Calculated properties

According to BEEF-vdW, ditin trisulfide in C2/m has a volume of 25.5 Å³/atom. In the lab, Sn2S3 (Pnma) shows a volume of 23.28 Å³/atom (diffraction). According to r²SCAN, TiFe2Co2Au in Imm2 (+2% biaxial strain in the (001) plane) (remark: doubtful) has a volume of 13.3 Å³/atom. At the r²SCAN level, Nb5Zn in P-62m shows a volume of 17.8 Å³/atom. According to r2SCAN-L, Sr2CoAuP in P4/mmm has a volume of 27.4 Å³/atom. According to DFT-LDA, Ti3AlC in Pm-3m has a volume of 13.9 Å³/atom. According to DFT-LDA, InAl3P2As2 in R3m (at p = 6 GPa) has a volume of 20.9 Å³/atom. At the DFT-LDA level, CaSb2 in P21/m shows a volume of 26.6 Å³/atom. At the rMS-RPBEl level, Nb3V2Cr in Cmmm shows a volume of 15.3 Å³/atom. According to GGA-PBEsol, Nb3Ru in P4/mmm has a volume of 16.4 Å³/atom. At the HSE level, MgZn5O6 in P-3m1 (at p = 12 GPa) shows a volume of 9.1 Å³/atom. At the mBEEF level, CaZnGeS4 in I-4 shows a volume of 23.0 Å³/atom. According to PET-OMAD-S (machine-learned potential), CaP2 in P21/m has a volume of 19.3 Å³/atom. At the mBEEF level, BaSrCdTeO6 in Cm shows a volume of 14.5 Å³/atom. According to DFT-LDA, Ca2PbBr6 in C2/m has a volume of 31.0 Å³/atom. At the SCAN+rVV10 level, B3N2P in Imm2 (-0.5% biaxial strain in the (100) plane) shows a volume of 7.6 Å³/atom. At the PET-OMat-S (machine-learned potential) level, AuIrSe2 in R-3m shows a volume of 23.0 Å³/atom. According to GGA-PBEsol, Rb5Li3O4 in P-43m has a volume of 20.2 Å³/atom. At the OFR2 level, fluorite-type PtSn2 in Fm-3m (+2% biaxial strain in the (111) plane) shows a volume of 22.8 Å³/atom. In experiments on unstrained PtSn2 (Fm-3m), the volume is 22.25 Å³/atom (diffraction). At the B3LYP level, In3Al2P2Sb3 in R3m shows a volume of 30.0 Å³/atom. According to r²SCAN, rhombohedral Al4C3 in R-3m has a volume of 11.4 Å³/atom. Experimentally, Al4C3 (R-3m) has a volume of 11.42 Å³/atom (diffraction). According to SevenNet-l3i5 (machine-learned potential), cubic inverse perovskite Ca3GeO has a volume of 21.3 Å³/atom. In experiments on it, the volume is 21.14 Å³/atom (diffraction). According to GGA-PBEsol, Hf3Ru2Pt in P4/mmm has a volume of 17.0 Å³/atom. According to MACE-MPA-0 (machine-learned potential), Sr2ScSbO6 in I4/m (+0.8% biaxial strain in the (110) plane) has a volume of 13.6 Å³/atom. According to MACE-MPA-0 (machine-learned potential), C54 TiSi2 in Fddd (+1% biaxial strain in the (010) plane) has a volume of 14.2 Å³/atom. As measured, unstrained TiSi2 (Fddd) has a volume of 14.14 Å³/atom (diffraction). According to MACE-MPA-0 (machine-learned potential), Cu2STe in P-4m2 has a volume of 21.4 Å³/atom. At the PET-OMat-S (machine-learned potential) level, Ag2HgSnSTe3 in Cm (at p = 6 GPa) shows a volume of 27.7 Å³/atom. At the HSE level, Ga5PAs4 in I-4m2 shows a volume of 22.4 Å³/atom. According to SevenNet-0 (machine-learned potential), CaCuTeF in P4/nmm (biaxial ε_∥ = +1.5%, (001) plane) has a volume of 19.5 Å³/atom. According to PBEsol+D3, cinnabar (mercury(II) sulfide) in P3_221 (biaxial ε_∥ = +1.6%, (11-20) plane) has a volume of 20.6 Å³/atom. As measured, unstrained HgS (P3221) has a volume of 23.55 Å³/atom (diffraction). According to PET-MAD-S 1.6 (machine-learned potential), In3GaTeSe2S in Pm has a volume of 27.3 Å³/atom. According to r²SCAN, Ga3AlN2P2 in R3m has a volume of 15.6 Å³/atom. At the MACE-MPA-0 (machine-learned potential) level, HfTi2ZrO8 in Imm2 shows a volume of 11.8 Å³/atom.